{"formula": "rock-salt silver(I) chloride (001) surface", "sg": "Fm-3m", "case": "10.9 Å thick", "xc": "HSE06@PBE", "calculated E_g^dir [eV]": 3.805, "measured": "bulk AgCl (Fm-3m): smallest direct gap = 5.1 eV (roughly, at an unstated temperature, from the absorption edge)"}
{"formula": "monoclinic PbGe5 (110) surface", "sg": "C2/m", "case": "8.0 Å thick", "xc": "RPBE+D3", "work function φ [eV]": 4.20}
{"formula": "trigonal Pt5S2Se8", "sg": "P-3m1", "case": "neutral Pt-on-Se antisite (site 2 of 4), 45 atoms per supercell", "xc": "PBE+D3(BJ)", "DOS near E_F (about ±0.4 eV) [states/eV per atom]": 0.222}
{"formula": "cubic mercuric telluride (110) surface", "sg": "F-43m", "case": "11.5 Å thick", "xc": "PW91", "conduction band minimum below the vacuum level [eV]": 4.33, "measured": "HgTe (F-43m): electron affinity = 5.5 eV"}